lanthanum ruthenium aluminum oxide La<sub>2</sub>RuAlO<sub>6</sub> (I4/m), +1% biaxial strain in the (001) plane; revTPSS; density of states within about 0.2 eV of the Fermi level: 0.387 states/eV per atom; spin polarisation near the Fermi level: -94.07 %; largest spin moment on one atom: 0.729 μB
molybdenum tin sulfide MoSn<sub>2</sub>S<sub>6</sub> (C2/m), +2% uniaxial strain along [100]; r2SCAN+rVV10; density of states within about 0.2 eV of the Fermi level: 0.246 states/eV per atom; spin polarisation near the Fermi level: 34.95 %; largest spin moment on one atom: 1.345 μB
TiWCO (R3m); r²SCAN; density of states within about 0.2 eV of the Fermi level: 0.230 states/eV per atom; mean Fermi velocity: 6.484 10⁵ m/s
HfTiCN (R3m); r²SCAN; density of states within about 0.2 eV of the Fermi level: 0.294 states/eV per atom; mean Fermi velocity: 6.783 10⁵ m/s
Ti<sub>2</sub>VGeSi<sub>5</sub> (I4mm); PW91; density of states within about 0.2 eV of the Fermi level: 0.689 states/eV per atom
In<sub>3</sub>AsSb<sub>2</sub> (P3m1); PW91 (remark: doubtful); density of states within about 0.2 eV of the Fermi level: 0.037 states/eV per atom
intermetallic AgCuAu<sub>2</sub>Sn<sub>2</sub> (Immm), +1.5% uniaxial strain along [001], other dimensions held; PBE+rVV10L; density of states within about 0.2 eV of the Fermi level: 0.365 states/eV per atom
NaCl-type cadmium telluride, -4.5% biaxial strain in the (001) plane; r²SCAN; density of states within about 0.2 eV of the Fermi level: 0.259 states/eV per atom; mean Fermi velocity: 6.495 10⁵ m/s; energy relative to the unstrained cell: 42.13 meV/atom; mean in-plane stress, positive in tension: -5.888 GPa
intermetallic Ni<sub>3</sub>Cu<sub>2</sub>Al<sub>5</sub> (P4/mmm), -3% uniaxial strain along [110]; PBE (remark: doubtful: the k-mesh, or the interpolation on it, may be too coarse); density of states within about 0.2 eV of the Fermi level: 0.275 states/eV per atom
nickel palladium germanide NiPdGe<sub>2</sub> (Pmn2<sub>1</sub>), -4.5% biaxial strain in the (001) plane; r²SCAN; density of states within about 0.2 eV of the Fermi level: 0.381 states/eV per atom; energy relative to the unstrained cell: 42.96 meV/atom; mean in-plane stress, positive in tension: -9.829 GPa
InAl2Bi3 (P3m1), on the lattice of InAl2Sb3; LDA (remark: doubtful); density of states within about 0.2 eV of the Fermi level: 0.470 states/eV per atom
La2NiGeO6 (P4/mmm); LDA; density of states within about 0.2 eV of the Fermi level: 0.133 states/eV per atom; spin polarisation near the Fermi level: -29.28 %
AlTiO3 (Pm-3m), at 4 GPa; PBEsol; density of states within about 0.2 eV of the Fermi level: 0.251 states/eV per atom
intermetallic AgInBi<sub>2</sub> (P-6m2); r²SCAN (remark: doubtful); density of states within about 0.2 eV of the Fermi level: 0.535 states/eV per atom
BiAgGe<sub>2</sub>P<sub>4</sub> (I-4); LDA; density of states within about 0.2 eV of the Fermi level: 0.190 states/eV per atom
lead zinc telluride PbZnTe<sub>2</sub> (R-3m), at 3 GPa; PBE; density of states within about 0.2 eV of the Fermi level: 0.199 states/eV per atom; mean Fermi velocity: 6.122 10⁵ m/s
intermetallic GdPt<sub>4</sub>In (F-43m); PBEsol; density of states within about 0.2 eV of the Fermi level: 0.569 states/eV per atom; spin polarisation near the Fermi level: -1.34 %; largest spin moment on one atom: 6.917 μB
intermetallic Ni<sub>2</sub>Cu<sub>3</sub> (C2/m), -0.75% biaxial strain in the (100) plane; PBEsol (remark: doubtful); density of states within about 0.2 eV of the Fermi level: 0.713 states/eV per atom
Ni<sub>3</sub>PtGeSi<sub>3</sub> (Pm), +2% uniaxial strain along [100]; PBE; density of states within about 0.2 eV of the Fermi level: 0.311 states/eV per atom
LaCeH6 (R-3m); PBE (remark: doubtful); density of states within about 0.2 eV of the Fermi level: 0.885 states/eV per atom
NbSSe (P-3m1); PBE; density of states within about 0.2 eV of the Fermi level: 0.888 states/eV per atom
cubic SRO (Pm-3m); PBE; density of states within about 0.2 eV of the Fermi level: 0.475 states/eV per atom; spin polarisation near the Fermi level: -0.66 %; largest spin moment on one atom: 1.253 μB; vs measured: SrRuO3 (Pnma): ordered moment 1.4 μB (for Ru, neutron powder diffraction)
romarchite (tin monoxide); LDA; density of states within about 0.2 eV of the Fermi level: 0.058 states/eV per atom
ordered Ti<sub>0.5</sub>Hf<sub>0.5</sub>Si (Pmm2), on the lattice of TiTaSi2; PBEsol; density of states within about 0.2 eV of the Fermi level: 0.550 states/eV per atom; mean Fermi velocity: 4.117 10⁵ m/s
lithium gold germanide Li<sub>2</sub>AuGe (F-43m), +1.6% uniaxial strain along [001], other dimensions held; PBEsol; density of states within about 0.2 eV of the Fermi level: 0.260 states/eV per atom; mean Fermi velocity: 9.614 10⁵ m/s; energy relative to the unstrained cell: 0.773 meV/atom; uniaxial stress, positive in tension: 1.357 GPa
lithium nickel oxide (LiNiO<sub>2</sub>) (P4/mmm); PBEsol; density of states within about 0.2 eV of the Fermi level: 0.689 states/eV per atom; mean Fermi velocity: 3.545 10⁵ m/s; largest spin moment on one atom: 0.000 μB
Sn2GeSb (Cm); MS2; density of states within about 0.2 eV of the Fermi level: 0.442 states/eV per atom; mean Fermi velocity: 9.561 10⁵ m/s
intermetallic Nb<sub>2</sub>Cd<sub>3</sub>Bi<sub>4</sub> (P-43m); MS2; density of states within about 0.2 eV of the Fermi level: 0.802 states/eV per atom
CsCl-type IrY; r²SCAN (remark: doubtful: the k-mesh, or the interpolation on it, may be too coarse); density of states within about 0.2 eV of the Fermi level: 0.212 states/eV per atom; mean Fermi velocity: 2.303 10⁵ m/s
intermetallic NiCu<sub>9</sub> (P-6m2), +1% uniaxial strain along [11-20]; PBEsol; density of states within about 0.2 eV of the Fermi level: 0.409 states/eV per atom; spin polarisation near the Fermi level: -4.52 %; largest spin moment on one atom: 0.126 μB; uniaxial stress, positive in tension: 2.033 GPa
yttrium ruthenium silicide YRu<sub>2</sub>Si<sub>2</sub> (I4/mmm), at 12 GPa; RPBE; density of states within about 0.2 eV of the Fermi level: 0.523 states/eV per atom
intermetallic LiCd<sub>2</sub> (P6/mmm); PBEsol; density of states within about 0.2 eV of the Fermi level: 0.289 states/eV per atom; mean Fermi velocity: 10.41 10⁵ m/s